Computed values

At the rVV10 level, GaSnSe3 in P-31m (+0.75% biaxial strain in the (0001) plane) shows a volume of 27.3 Å³/atom.

According to SevenNet-l3i5 (machine-learned potential), Al3AsBP3 in P3m1 has a volume of 19.2 Å³/atom.

At the r2SCAN+D3(BJ) level, Cd4Hg2SSe2Te3 in C2 shows a volume of 30.9 Å³/atom.

At the DFT (r2SCAN) level, BaCa2S3 in Immm shows a volume of 27.7 Å³/atom.

At the DFT-PBEsol level, Na2TiF6 in P-62m shows a volume of 10.5 Å³/atom. In the lab, Na2TiF6 (P-3m1) shows a volume of 13.93 Å³/atom (diffraction).

At the LDA+U level, cubic O3SrTi shows a volume of 11.5 Å³/atom. As measured, O3SrTi (Pm-3m) has a volume of 11.91 Å³/atom (diffraction).

According to MACE-MPA-0 (machine-learned potential), N2VW2Zr in Amm2 has a volume of 12.9 Å³/atom.

According to r2SCAN+rVV10, gray Se (uniaxially strained by +1.5% along [1-100]) (remark: doubtful: it relaxed to a cell whose proportions differ from the given one's by over 8%) has a volume of 27.0 Å³/atom. As measured, unstrained Se (P3121) has a volume of 27.26 Å³/atom (diffraction).

At the CHGNet 0.3.0 (machine-learned potential) level, AlBN2 in P3m1 shows a volume of 8.2 Å³/atom.

At the optB88-vdW level, As2CoRh in Pmn21 shows a volume of 15.2 Å³/atom.

According to GFN1-xTB (tight binding), 2H-S2W in P63/mmc (uniaxially strained by -3% along [1-100]) (remark: doubtful: it relaxed to a cell whose proportions differ from the given one's by over 8%) has a volume of 16.7 Å³/atom. Experimentally, unstrained S2W (P63/mmc) has a volume of 17.68 Å³/atom (diffraction).

According to PET-OMAD-S (machine-learned potential), NiOZr3 in Cmcm (biaxial ε_∥ = +1.5%, (010) plane) has a volume of 15.9 Å³/atom.

According to DFT (r2SCAN), BiO6PbPt in P312 (biaxial ε_∥ = -1.2%, (0001) plane) has a volume of 13.9 Å³/atom.

According to DFT (r2SCAN), B4Fe2Ni4PdPt in Amm2 has a volume of 9.7 Å³/atom.

According to PET-OMat-S (machine-learned potential), Ga2Ru in Fddd (6 GPa) has a volume of 14.0 Å³/atom.

According to DFT (LDA), As2HfRh2Ti in P-4m2 has a volume of 17.1 Å³/atom.

At the hybrid DFT (HSE06) level, HfMnTi4 in P-1 shows a volume of 16.6 Å³/atom.

At the DFT (r2SCAN) level, Na6OTe2 in Fm-3m shows a volume of 24.8 Å³/atom.

According to DFT-PBEsol, In3Ir2Mg3Ru in P-62m has a volume of 17.3 Å³/atom.

At the DFT (r2SCAN) level, SeSiZr3 in Cmcm shows a volume of 20.8 Å³/atom.

According to DFT (r2SCAN), F5GaK2 in P4/mmm has a volume of 16.8 Å³/atom.

At the DFT-PBEsol level, As2Cu2LaSr in P-3m1 shows a volume of 21.2 Å³/atom.

At the MACE-MPA-0 (machine-learned potential) level, Ni2RuY3 in P4/mmm shows a volume of 19.7 Å³/atom.

At the HISS level, ThSi2-type YSi2 in I41/amd (+1.5% uniaxial strain along [100]) shows a volume of 19.0 Å³/atom. When unstrained YSi2 (P6/mmm) is measured, the volume is 17.53 Å³/atom (diffraction).